Compound & Symmetry & Case & expt. & Method & Remark & Volume [Å³ per atom] \\
\hline
MgBrI & P3m1 & +1.6% uniaxial strain along [11-20] & - & PET-MAD-S 1.6+D3(BJ) (machine-learned potential) & - & 30.3 \\
Ti2CN & R-3m & +3% biaxial strain in the (0001) plane & - & PET-OMAD-S (machine-learned potential) & - & 10.0 \\
MgCu2-type BaPt2 & - & - & - & r2SCAN & - & 21.6 \\
AlGeNd & I4_1md & - & - & LDA & - & 21.1 \\
MgO4SnZn2 & Cm & uniaxial strain ε = +1.5% along [001] & - & rev-vdW-DF2 & - & 12.6 \\
cubic perovskite CsCaCl3 & Pm-3m & -1.5% biaxial strain in the (110) plane & - & LDA & - & 28.3 \\
Heusler MnNi2Sn & Fm-3m & - & volume = 13.85 Å³/atom (diffraction) & LDA & - & 12.8 \\
ordered AlP0.5As0.5 & P-4m2 & uniaxial strain ε = +2% along [110] & - & PBEsol & - & 21.8 \\
BeCd4Se2Te3 & Cm & uniaxial strain ε = -2% along [001] & - & PET-OMAD-S+D3(BJ) (machine-learned potential) & - & 27.8 \\
demicheleite-(Cl) (bismuth sulfide chloride) & - & - & volume = 25.79 Å³/atom (diffraction) & MACE-MPA-0+D3(BJ) (machine-learned potential) & doubtful: it relaxed to a cell whose proportions differ from the given one's by over 8% & 26.3 \\
NbRuCoAl & P4mm & +1% uniaxial strain along [001] & - & PBEsol & - & 13.6 \\
Ag2CuSn & Pmn2_1 & external pressure of 4 GPa & - & PBE & - & 17.3 \\
CInSnV & P3m1 & external pressure of 0.5 GPa & - & PBE & - & 19.9 \\
LaRbS2 & R-3m & (10-10)-plane biaxial strain: +2.4% & unstrained LaRbS2 (R-3m): volume = 30.54 Å³/atom (293 K, diffraction) & PBEsol & - & 30.7 \\
MgZnO2 & P3m1 & P3m1 order with 17% unlike pairs & - & rigid-ion Morse (force field) & - & 11.8 \\
ZrPbS & P4/nmm & at 1.5 GPa & - & SevenNet-l3i5 (machine-learned potential) & - & 20.8 \\
F7K2Mn2Rb & I4/mmm & - & - & MACE-MPA-0 (machine-learned potential) & not the ground state & 17.1 \\
antifluorite lithium sulphide & - & - & volume = 15.62 Å³/atom (diffraction) & r2SCAN & - & 15.4 \\
B3In3Sc & R3m & - & - & PBEsol & - & 20.3 \\
Y6InGaN8 & C2/m & - & - & LDA & - & 13.2 \\
VFe2Co & P4/mmm & -0.75% uniaxial strain along [100] & - & PBEsol & doubtful & 11.1 \\
WMoO6 & P21 & -2% biaxial strain in the (001) plane & - & PET-MAD-S 1.6 (machine-learned potential) & - & 13.8 \\
AlPt3 & Pm-3m & uniaxial strain ε = +3% along [110] & - & PBEsol & - & 14.6 \\
SnSi11 & Cm & -2.25% uniaxial strain along [001] & - & GFN1-xTB (tight binding) & - & 22.4 \\
MoNbRh6 & P-6m2 & - & - & SevenNet-0 (machine-learned potential) & - & 14.7 \\
Dy6Ni2Sn & Immm & - & - & PBE & - & 25.4 \\
ordered Sn0.25Si0.75 & C2/m & - & - & r2SCAN & - & 23.3 \\
Cd2Te3Zn & I-4m2 & - & - & Stillinger-Weber (force field) & - & 32.0 \\
BiFe2O6Ru & R3 & - & - & PBEsol & doubtful & 11.3 \\
ScAlO3 & R3c & - & ScAlO3 (Pnma): volume = 9.30 Å³/atom (293 K, diffraction) & LDA & - & 9.5 \\
3C-SiC & F-43m & +2% uniaxial strain along [001] & unstrained SiC (F-43m): volume = 10.35 Å³/atom (diffraction) & r2SCAN & - & 10.4 \\
GaSeTeTl & Fmmm & uniaxial strain ε = +1% along [100] & - & PBE & - & 30.3 \\